compound & space group & case & method & remark & result & measured \\
\hline
CsCuC2 & P42/mmc & - & DFT-HSE06 & - & energy of formation 0.22 eV per atom & - \\
SnSi3Ge2N8 & Pm & - & DFT-r2SCAN & - & density 4.561 g/cm³; mean distance to the nearest neighbour 1.772 Å; lattice constant a 7.869 Å; lattice constant b 3.046 Å; lattice constant c 7.974 Å; β of the conventional cell 118.7 ° & - \\
platinum (Pt) & No. 225 & [001] axis strained by +3%, remaining dimensions unchanged & DFT-HSE06 & - & density of states within about 0.2 eV of the Fermi level 1.441 states/eV per atom; mean Fermi velocity 4.884 10⁵ m/s; energy relative to the unstrained cell 12.04 meV/atom; uniaxial stress, positive in tension 8.373 GPa & - \\
Te4As3PI4 & P3m1 & - & DFT (LDA) & doubtful & mean electron mass 0.58 electron masses & - \\
InAlSb$_2$ & No. 160 & - & PBEsol on HSE06 bands + spin-orbit coupling & doubtful & electron mobility at 300 K (mean over directions) 7668 cm²/(V s); electron mobility at 300 K (in the basal plane) 7914 cm²/(V s); electron mobility at 300 K (along c) 7175 cm²/(V s); electron mobility at 300 K (in the strained plane, on average) 7914 cm²/(V s); electron mobility at 300 K (normal to the strained plane) 7175 cm²/(V s); hole mobility at 300 K (mean over directions) 870.1 cm²/(V s) & In0.5Al0.5Sb (alloy, F-43m): hole mobility 80 cm²/(V s) (298 K, p-type) \\
Li2SrPbBi2 & P-3m1 & - & TASK & - & mean electron mass 0.12 electron masses & - \\
NbMoSi$_4$ & No. 123 & - & DFT-PBEsol & - & lowest optical phonon at the zone centre (negative if imaginary) 185.9 cm⁻¹; resistivity from phonons at 300 K (in the basal plane) 13.35 μΩ cm; resistivity from phonons at 300 K (along c) 40.78 μΩ cm; electron-phonon coupling constant λ 0.197; electrons' mean free path at 300 K 13.19 nm & - \\
HfPdCuIn & No. 216 & (110)-plane biaxial strain: +4.5% & SevenNet-l3i5 (machine-learned potential) & - & volume 17.8 Å³ per atom & - \\
In$_2$AuBi$_3$ & No. 8 & - & HSE12s+SOC & - & volume 28.8 Å³ per atom & - \\
CaYSb & No. 129 & - & DFT-PBEsol & - & elastic constant C33 106.0 GPa; elastic constant C44 27.66 GPa; Drude plasma energy (mean over directions) 1.877 eV; Drude plasma energy (in the basal plane) 1.927 eV; resistivity times mean free path, ρλ (mean over directions) 31.02 10⁻¹⁶ Ω m²; resistivity times mean free path, ρλ (in the basal plane) 29.28 10⁻¹⁶ Ω m² & - \\
Ca$_2$Ag$_2$Al & No. 71 & - & DFT-PBEsol & - & lowest optical phonon at the zone centre (negative if imaginary) 86.22 cm⁻¹ & - \\
InGaSbAs & No. 156 & - & optB88-vdW & - & energy of formation -0.13 eV per atom & - \\
IrPSe & No. 198 & - & vdW-DF2 & - & volume 18.5 Å³ per atom & - \\
In3Al2N5 & I-4m2 & - & PET-OMAD-S (machine-learned potential) & without LO-TO splitting & top optical phonon 689 cm⁻¹ & - \\
NbPd2 & Immm & at 4 GPa & DFT-HSE06 & - & calculated band gap 0.00 eV & - \\
zinc-blende ZnTe & - & - & OFR2 & - & volume 27.8 Å³ per atom & volume 28.08 Å³/atom (diffraction) \\